Simulation summary

AlAuRu3B7 in Pm, monoclinic, -2% biaxial strain parallel to (001) | DFT-PBEsol | cell length a: 3.948 angstrom | b-axis length: 2.856 angstrom | unit cell dimension c: 10.70 angstrom | theoretical density: 8.304 g/cm3 | mean NN distance: 1.976 angstrom | shortest B–neighbor distance in the first coordination shell: 1.799 angstrom
B2 RuTi | PBE+rVV10L | average volume per atom: 14.5 Å³ per atom; vs measured: volume 14.42 Å³/atom (diffraction)
theta-aluminium oxide | WC | calculated band gap: 4.31 eV; vs measured: band gap 7.4 eV (θ)
ordered Sn0.25Ge0.25Si0.5O2 in Immm, orthorhombic, at a pressure of 12 GPa | PBEsol+D3 | CBM effective mass: 0.34 m_0
ordered Ge0.75Si0.25 in P3m1, trigonal | PBEsol0 | calculated band gap: 1.31 eV
CsCl-type LaHg in Pm-3m | DFT-r2SCAN | elastic stiffness c44: 24.42 GPa | VRH Poisson's ratio: 0.372 | speed of sound (longitudinal, polycrystalline): 2.821 km s⁻¹ | transverse sound velocity v_t of the polycrystalline aggregate: 1.274 km s⁻¹ | Θ_D (elastic): 138.2 K
monoclinic lithium metazirconate in C2/c, monoclinic, +0.5% biaxial strain parallel to (001) | RPBE (remark: doubtful) | hole conductivity effective mass (directional harmonic mean): 1.512 m_0
calcium nitride bromide (Ca2NBr) in R-3m, rhombohedral, +1.5% biaxial strain parallel to (0001) | DFT-PBE | calculated band gap: 2.41 eV
SnSi5C6 in P3m1, -1.5% uniaxial strain along [11-20] | DFT-PBE | calculated band gap: 0.51 eV
AlPb2TaO6 in Fm-3m | DFT-PBEsol | CBM effective mass: 0.26 m_0
ordered Si0.5Ge0.5 in P63/mmc, hexagonal | MS2 | electronic density of states near the Fermi level (within about 0.2 eV): 0.354 states/eV per atom | Fermi velocity averaged over the Fermi surface: 11.38 10⁵ m/s
Ta2Nb3P5 in P-6m2 | DFT-PBE | enthalpy of formation: -1.00 eV/atom